First-principles data

tetragonal Mg$_2$CdO$_3$ in P4$_2$/mmc
functional: PBEsol
remark: without LO-TO splitting
maximum zone-center phonon frequency (no LO-TO splitting): 665 cm⁻¹

rhombohedral AuAg in R$\bar{3}$m
functional: PBEsol
D(E) averaged from about 0.2 eV below to about 0.2 eV above E$_F$: 0.272 states/eV per atom
⟨v$_F$⟩: 13.44 10⁵ m/s
Drude plasma energy ħω_p averaged over directions: 8.803 eV
bare in-plane plasma frequency ω$_p$,ab: 8.982 eV
unscreened plasma frequency along c: 8.433 eV
product of resistivity and electron mean free path, averaged over directions: 8.600 10⁻¹⁶ Ω m²
observed: Au0.5Ag0.5 (alloy, Fm-3m): plasma energy = 9.02 eV (film, Drude term of a Drude plus two-critical-point model)

FeCo2AlC in P4/mmm, +1% biaxial strain in the (100) plane
functional: HSE06
total magnetic moment per atom: 1.01 Bohr magnetons per atom

tetragonal WPt$_2$Cu in P4/mmm, +1.5% biaxial strain parallel to (100), zero out-of-plane strain
functional: r²SCAN
D(E) averaged from about 0.2 eV below to about 0.2 eV above E$_F$: 0.449 states/eV per atom
⟨v$_F$⟩: 5.664 10⁵ m/s
energy difference ΔE with respect to the unstrained lattice: 10.93 meV per atom
direction-averaged in-plane stress σ$_{ip}$ (positive for tension): 7.738 GPa

NiAs-type IrSn
functional: r²SCAN
ΔE$_f$: -0.27 eV per atom

tetragonal ordered Mg$_{0.5}$Zn$_{0.5}$Se in I$\bar{4}$2d
functional: PBEsol
mass density: 4.245 g/cc
average nearest-neighbor distance: 2.477 Å
unit-cell parameter a: 5.805 Å
c lattice constant: 11.50 Å
mean distance between the magnesium site and the 4 closest atoms: 2.567 Å

Au2Pt4MnMgN2 in #139, cell parameters taken from MgMnNi4Au2N2
functional: PBEsol
D(E) averaged from about 0.2 eV below to about 0.2 eV above E$_F$: 0.431 states/eV per atom
spin polarisation near the Fermi level: -24.10 %
largest single-site spin moment (m$_{max}$): 2.535 Bohr magnetons

rhombohedral Hf$_2$AuC in R3m
functional: PET-OMAD-S (machine-learned potential)
bulk modulus B: 154 GPa

monoclinic LaO$_2$ in C2/m
functional: rSCAN
remark: doubtful: it includes the strain energy of another functional's geometry
E − E(Immm): -81.33 meV per atom

monoclinic W$_3$Ni$_2$ in C2/m
functional: HSE06
Debye temperature from elastic constants: 373.0 K

orthorhombic RhIn$_2$ in Cmc2$_1$, -3% [001] uniaxial strain
functional: HSE06
D(E) averaged from about 0.2 eV below to about 0.2 eV above E$_F$: 0.286 states/eV per atom
energy difference ΔE with respect to the unstrained lattice: 4.052 meV per atom
uniaxial stress σ (positive in tension): -1.885 GPa

L12 TaRh$_3$, -3.6% [110] uniaxial strain
functional: PBEsol+DMFT
largest screened d-shell local moment in the paramagnetic phase: 0.068 Bohr magnetons
instantaneous d-shell moment (maximum over sites): 1.260 Bohr magnetons
quasiparticle mass enhancement factor m*/m$_b$: 1.126